- U<sub>2</sub>V<sub>2</sub>O<sub>11</sub> in P2<sub>1</sub>/c, monoclinic: DFT-HSE06 volume 16.9 Å³/atom; vs expt.: volume = 15.70 Å³/atom (diffraction)
- TiSi in Cmcm, orthorhombic: DFT-r2SCAN volume 14.8 Å³/atom
- ThSi2-type YSi2 in I41/amd: r2SCAN+rVV10 volume 19.1 Å³/atom; vs expt.: YSi2 (P6/mmm): volume = 17.53 Å³/atom (diffraction)
- La<sub>3</sub>TlO in Pm-3m, cubic: r2SCAN+rVV10 volume 25.9 Å³/atom